Crystal & Space group & Case & observed & Theory & Remark & Result \\
\hline
ScCu & #63 & - & - & DFT (PBE) & - & electronic density of states near the Fermi level (within about 0.2 eV) 0.832 states/eV per atom \\
Co3Cu4 & R-3m & - & - & DFT (PBEsol) & - & electronic density of states near the Fermi level (within about 0.2 eV) 0.932 states/eV per atom; spin polarisation of the electronic states near the Fermi level -62.96 %; largest local magnetic moment (spin contribution) 1.584 Bohr magnetons \\
Bi2SnTe4 & - & nanosheet & - & DFT (LDA) & doubtful: it includes the strain energy of another functional's geometry & formation enthalpy -0.16 eV per atom \\
Ga3B3N4P2 & #156 & - & - & rev-vdW-DF2 & - & mean atomic volume 12.0 A^3/atom \\
fluorite-type barium difluoride & - & -2% (110) biaxial strain & unstrained BaF2 (Fm-3m): volume 19.86 Å³/atom (diffraction) & MACE-MPA-0 (machine-learned potential) & - & mean atomic volume 20.4 A^3/atom \\
Ga3MnLa2 & #194 & - & - & DFT (PBE) & - & largest local magnetic moment (spin contribution) 3.300 Bohr magnetons \\
Li2TaNbO6 & C2 & -1% uniaxial strain along [010] & - & DFT (PBEsol) & - & strain energy per atom 0.740 meV per atom; stress along the uniaxial loading direction (positive for tension) -1.588 GPa \\
InC6 & P6/mmm & - & - & PET-OMat-S (machine-learned potential) & - & C44 4.34 GPa \\
Fe4As & #215 & - & - & AM05 & - & magnetic moment per atom 1.79 μB/atom \\
InAlGaN3 & #156 & - & - & DFT (r2SCAN) & - & m_h* (harmonic average over directions) 0.695 m_e \\
Ag4NaBr5 & #12 & +0.8% (001) biaxial strain & - & WC & - & strain energy per atom 0.280 meV per atom; average in-plane stress (σ_xx + σ_yy)/2 (tensile > 0) 0.259 GPa \\
SnGe2O6 & #15 & - & - & rigid-ion Morse (force field) & without LO-TO splitting & maximum zone-center phonon frequency (no LO-TO splitting) 1026 cm-1 \\